Calculated properties

In experiments on undoped PbS0.5Se0.5 (alloy, Fm-3m), the band gap is 0.33 eV (300 K). PBEsol predicts that a neutral S vacancy in Pb2 S1 Se1 (R-3m, #166) (supercell of 28 atoms) has a computed widest gap near the Fermi level of 0.425 eV and a computed gap between filled and empty levels of 0.425 eV.

HSE03 gives Ca3 F8 Pb1 (P4/mmm, #123) a computed widest gap near the Fermi level of 5.804 eV and a computed gap between filled and empty levels of 5.804 eV.

Experiment gives Al0.2Ga0.8As (alloy, F-43m) a band gap of 1.7 eV (film, host layers of quantum well solar cell). MS2 gives a neutral As interstitial in Ga4AlAs5 (Cm) (30-atom cell) a computed widest gap near the Fermi level of 0.805 eV and a computed gap between filled and empty levels of 0.000 eV.

LDA gives Sn replacing Al in zinc aluminate spinel (Fd-3m, #227) (1 out of 8) a computed widest gap near the Fermi level of 2.816 eV and a computed gap between filled and empty levels of 0.000 eV.

As measured, GaP (P63mc) has a band gap of 2.19 eV (nanostructure, film, 10 K, photoluminescence excitation). PBE gives a neutral P self-interstitial in wurtzite gallium phosphide (P6_3mc, #186) (supercell of 36 atoms) a computed widest gap near the Fermi level of 0.383 eV and a computed gap between filled and empty levels of 0.000 eV.

Measurements on undoped LaCl3 (P63/m) find a band gap of 7.0 eV. r2SCANh gives a neutral Cl vacancy in hexagonal lanthanum chloride (P6_3/m, #176) (supercell of 24 atoms) a computed widest gap near the Fermi level of 4.127 eV, a computed gap between filled and empty levels of 1.237 eV, a net spin moment of the cell of 1 μB and a largest spin moment on one atom of 0.117 μB.

LDA gives a neutral Al antisite on the P site in Al1 B1 N1 P1 (R3m, #160) (supercell of 28 atoms) a computed widest gap near the Fermi level of 0.569 eV and a computed gap between filled and empty levels of 0.000 eV.

HSE06 gives O9 Pb3 Sn1 Ti2 (P4mm, #99) a computed widest gap near the Fermi level of 2.910 eV and a computed gap between filled and empty levels of 2.910 eV.

PBEsol gives a neutral Ti self-interstitial in Hf2 O8 Ti1 Zr1 (I-4, #82) (supercell of 24 atoms) a computed widest gap near the Fermi level of 2.292 eV and a computed gap between filled and empty levels of 0.368 eV.

HSE06 gives Zn replacing Mg (next to 1 Se and 3 Te) in Mg3 Se1 Te2 (Imm2, #44) (1 out of 15) a computed widest gap near the Fermi level of 2.981 eV and a computed gap between filled and empty levels of 2.981 eV.

When undoped HgGa2Se4 (I-4) is measured, the band gap is 1.95 eV. PBE predicts that Cd substituting for Ga (site 2 of 2) in defect chalcopyrite HgGa2Se4 (I-4) (1 in 10) has a computed widest gap near the Fermi level of 1.097 eV and a computed gap between filled and empty levels of 0.000 eV.

WC gives a neutral Pb vacancy in PbAlS2F (P4/mmm) (30-atom cell) a computed widest gap near the Fermi level of 0.844 eV and a computed gap between filled and empty levels of 0.000 eV.